Simulation summary

ordered Cd$_{0.4}$Zn$_{0.6}$O [No. 8], -1.2% strain applied along the [100] axis by DD-RSH-CAM => calculated band gap 2.43 eV; vs experiment: Cd0.4Zn0.6O (alloy, wurtzite, P63mc): optical gap = 2.95 eV (direct, electrodeposited polycrystalline film, optical transmission)
YScN2 [Pmmn], -0.75% biaxial strain in the (001) plane by N12 => calculated band gap 0.00 eV
GeCO2Cl [C2/m] by TPSSh => calculated band gap 3.43 eV
Mg$_2$La$_2$Pd [No. 139], biaxially strained by +3% in the (001) plane by r²SCAN => calculated band gap 0.00 eV
AgInCl4 [I-4], at 6 GPa by DD-r2SCANH => calculated band gap 4.78 eV
γ′-GaSe [R-3m] by DFT-LDA => calculated band gap 0.64 eV; vs experiment: GaSe (layered): band gap = 2.05 eV
Ga$_2$SeTe$_2$ [No. 9], biaxially strained by -0.5% in the (010) plane by evGW0@r2SCAN => calculated band gap 2.28 eV; vs experiment: unstrained Ga2SeTe2 (defect zincblende, vacancies without long-range order, F-43m): band gap = 1.27 eV (optical transmission and reflectance)
InSbV2O8 [P2] by LAK => calculated band gap 2.49 eV
Lu2HfN3 [P-3m1] by HSE12 => calculated band gap 0.00 eV
LiGaSiSe4 [I-4] by HISS => calculated band gap 4.14 eV
ZrAl3 [R-3m] by revTPSS => calculated band gap 0.00 eV; vs experiment: ZrAl3 (tetragonal, I4/mmm): band gap = 0 eV (a metal, no gap)
ordered Mg$_{0.25}$Zn$_{0.75}$Se$_{0.5}$Te$_{0.5}$ [No. 156], at 4 GPa by HSE => calculated band gap 1.86 eV
ZrZnGe2 [P4/nmm] by DFT-LDA => calculated band gap 0.00 eV
ScSiSe$_3$ [No. 148] by GW (G0W0@HSE06) => calculated band gap 2.62 eV
BaAgC$_2$ [No. 123] by PBEsol+D3(BJ) => calculated band gap 0.00 eV
ZnIn$_4$P$_4$S [No. 160] by HSE12s => calculated band gap 1.40 eV